Calculated properties

Q: What does LDA give for ScHgZnAl in F$\bar{4}$3m?
A: The formation energy is -0.33 eV/atom.

Task: estimate the GGA-PBEsol result for BaAgBiSe$_3$ in P2$_1$/m.
Answer: volume 28.0 Å³ per atom

Task: estimate the r²SCAN result for ordered SrScIn$_{0.75}$Ga$_{0.25}$ in I4mm (+2% axial strain in the [110] direction).
Answer: volume 31.9 Å³ per atom

Q: What does r²SCAN give for YAgCu in I4mm?
A: The calculated bandgap energy is 0.00 eV.

Task: estimate the HSE06 result for Ca2ZnSnN in P4/mmm.
Answer: density of states N(E) averaged over approximately E$_F$ ± 0.2 eV 0.225 states/eV per atom

Q: What does mBEEF give for InTaSe$_4$ in P2/c (-1% axial strain in the [100] direction)?
A: The calculated bandgap energy is 0.00 eV.

Q: What does MACE-MPA-0 (machine-learned potential) give for MgHgS2 in I-42d?
A: The elastic modulus C$_{44}$ is 27.45 GPa, the isotropic Poisson ratio (VRH) is 0.345, the longitudinal wave velocity of the polycrystalline aggregate is 3.968 km s⁻¹, the polycrystalline shear wave velocity is 1.931 km s⁻¹ and the elastic Debye temperature θ$_D$ is 220.7 K.

Q: What does GGA-PBEsol give for Bi$_5$SbO$_8$S in P1?
A: The average high-frequency dielectric constant is 7.279 and the zero-frequency electronic refractive index (directional average) is 2.698.

Task: estimate the MACE-MPA-0 (machine-learned potential) result for Ag$_3$Cd$_2$BiO$_6$ in C2/m.
Answer: volume 16.6 Å³ per atom

Task: estimate the BEEF-vdW result for HgCd3O4 in Pmmm (remark: without LO-TO splitting).
Answer: highest optical phonon frequency at Γ 369 cm⁻¹

Q: What does GGA-PBEsol give for Ga4Se3STe2 in Cm?
A: The ε(0) is 10.0.

Q: What does GGA-PBEsol give for Hf$_2$GaC in P6$_3$/mmc?
A: The lowest zone-centre optic mode frequency (negative when imaginary) is 52.85 cm⁻¹, the basal-plane ρ$_e$-ph at 300 K is 12.68 μΩ cm, the ρ$_{ph}$(300 K) along c is 67.34 μΩ cm, the e-ph coupling constant is 0.252 and the electron mean free path at 300 K is 10.63 nm.

Q: What does PBEsol+DMFT give for MgVO$_2$ in C2/m (under uniaxial strain of +2% in the [100] direction, other dimensions fixed)?
A: The largest paramagnetic-state d-shell local moment at long times is 2.892 Bohr magnetons and the largest instantaneous d-electron local moment is 2.970 Bohr magnetons.

Q: What does PET-MAD-S 1.6+D3(BJ) (machine-learned potential) give for Li$_2$CaMgBr$_4$Cl$_2$ in P1 (-2% axial strain in the [010] direction)?
A: The elastic strain energy is 1.149 meV per atom and the σ (uniaxial, tension positive) is -0.773 GPa.

Q: What does rVV10 give for VTe2 in P-3m1 (remark: without LO-TO splitting)?
A: The highest optical phonon frequency at Γ is 248 cm⁻¹.

Task: estimate the r²SCAN result for LaCuGa in C2/m.
Answer: e-ph coupling constant 0.594 and electron mean free path at 300 K 3.321 nm

Q: What does r²SCAN give for Ta5Fe in P4/mmm (+2.4% biaxial strain in the (100) plane, other dimensions held)?
A: The calculated bandgap energy is 0.00 eV.

Q: What does TASK give for wurtsalt ZnZrN$_2$ (+1.5% isotropic strain within the (0001) plane)?
A: The calculated smallest direct gap is 3.498 eV.

Q: What does r²SCAN give for Ba$_2$ZnH$_6$ in P$\bar{3}$m1 (+1.2% isotropic strain within the (0001) plane)?
A: The lowest zone-centre optic mode frequency (negative when imaginary) is 96.46 cm⁻¹, the average high-frequency dielectric constant is 5.208, the zero-frequency electronic refractive index (directional average) is 2.282 and the birefringence (n$_e$ − n$_o$) is -0.085.

Q: What does LDA give for TiPdNiAl in F$\bar{4}$3m?
A: The volume is 13.3 Å³ per atom.

Task: estimate the GGA-PBEsol result for InGaTe$_5$ in I$\bar{4}$ (remark: doubtful).
Answer: average high-frequency dielectric constant 16.84 and zero-frequency electronic refractive index (directional average) 4.104

Task: estimate the rev-vdW-DF2 result for hexagonal NbB$_2$ (-1.6% isotropic strain within the (10$\bar{1}$0) plane).
Answer: density of states N(E) averaged over approximately E$_F$ ± 0.2 eV 0.334 states/eV per atom, ⟨v$_F$⟩ 8.373 10⁵ m/s, elastic strain energy 9.403 meV per atom and mean biaxial stress (tension positive) -10.40 GPa

Q: What does r²SCAN give for Sn$_2$Pb$_3$S$_2$Te$_3$ in Cm?
A: The calculated smallest direct gap is 0.782 eV.

Task: estimate the PBEsol+DMFT result for MgZr$_2$Rh in P4mm (under uniaxial strain of +1.5% in the [110] direction, other dimensions fixed).
Answer: largest paramagnetic-state d-shell local moment at long times 0.000 Bohr magnetons, largest instantaneous d-electron local moment 1.133 Bohr magnetons and quasi-particle mass in units of the bare band mass 1.018

Task: estimate the GGA-PBEsol result for ordered Sr$_{0.5}$Ca$_{2.5}$GeO in I4/mmm.
Answer: bulk modulus B 61 GPa

Task: estimate the PBEsol+DMFT result for Fe$_2$AlSi in Fm$\bar{3}$m.
Answer: largest paramagnetic-state d-shell local moment at long times 0.190 Bohr magnetons, largest instantaneous d-electron local moment 1.589 Bohr magnetons and quasi-particle mass in units of the bare band mass 1.351

Q: What does GAM give for Mn$_3$Ru in Pm$\bar{3}$m (remark: doubtful: a missing or small moment may come from starting with too little spin, or none)?
A: The formation energy is 0.51 eV/atom.

Task: estimate the PET-OMAD-S (machine-learned potential) result for PtAs2 in Pa-3.
Answer: Hill-averaged shear modulus G$_H$ 76.95 GPa, Young's modulus E in the Hill approximation 195.7 GPa, elastic modulus C$_{11}$ 274.5 GPa, elastic modulus C$_{12}$ 76.67 GPa, elastic modulus C$_{44}$ 65.00 GPa and isotropic Poisson ratio (VRH) 0.271

Task: estimate the PBEsol+DMFT result for TiAg in P$\bar{3}$m1 (m/n superlattice, m = 2, n = 2).
Answer: largest paramagnetic-state d-shell local moment at long times 0.156 Bohr magnetons, largest instantaneous d-electron local moment 1.684 Bohr magnetons and quasi-particle mass in units of the bare band mass 1.173

Task: estimate the OFR2 result for Ti$_4$Pt$_4$PbSi$_3$ in I$\bar{4}$2m.
Answer: harmonic average of the effective mass of holes over crystal directions 0.698 m0

Task: estimate the GGA-PBEsol result for C$_2$Si$_3$ in Cm.
Answer: density of states N(E) averaged over approximately E$_F$ ± 0.4 eV 0.206 states/eV per atom and highest Gamma-point phonon wavenumber of the calculated cell 1002 cm⁻¹

Q: What does GGA-PBEsol give for orthorhombic tridymite (SiO$_2$) in C222$_1$ (at 3 GPa) (remark: without LO-TO splitting)?
A: The highest optical phonon frequency at Γ is 1246 cm⁻¹.
In the lab, SiO2 (P42/mnm) at ambient pressure shows a highest zone-centre phonon of 966.2 cm⁻¹ (Raman).